DFT results

formula & space group & case & lab value & method & remark & static relative permittivity \\
\hline
AlGa$_2$SbO$_7$ & Cm & - & - & r2SCAN & - & 11.4 \\
ScBrI$_2$ & P2$_1$/m & - & - & PBEsol & - & 8.2 \\
AlIn3S4Se2 & Cm & - & - & r2SCAN & - & 7.5 \\
Ba$_4$SSe$_3$ & Pmmm & - & - & PBEsol & - & 14.4 \\
Cu$_3$VSe$_3$Te & R3m & - & - & PBEsol & doubtful & 10.3 \\
HgMoO4 & C2/c & -1.2% biaxial strain in the (100) plane & - & PBEsol & - & 13.2 \\
rocksalt BaO & - & - & static permittivity 34 (dielectric measurement up to radio frequencies) & LDA & - & 92.6 \\
Ruddlesden-Popper Ba$_2$ZrO$_4$ & - & at a pressure of 12 GPa & - & r2SCAN+D3(BJ) & - & 24.2 \\
B$_2$PAs & I$\bar{4}$2d & -4.5% strain along [110], no Poisson relaxation & - & r2SCAN+D3(BJ) & doubtful & 9.2 \\
CdB$_2$GeO$_6$ & R$\bar{3}$ & - & - & PBEsol & - & 9.7 \\
CsRb$_3$H$_4$Se$_4$ & P1 & - & - & r2SCAN & - & 5.9 \\
Sn$_2$HfGeN$_4$ & Cm & under uniaxial strain of +2% in the [010] direction & - & r2SCAN & - & 19.9 \\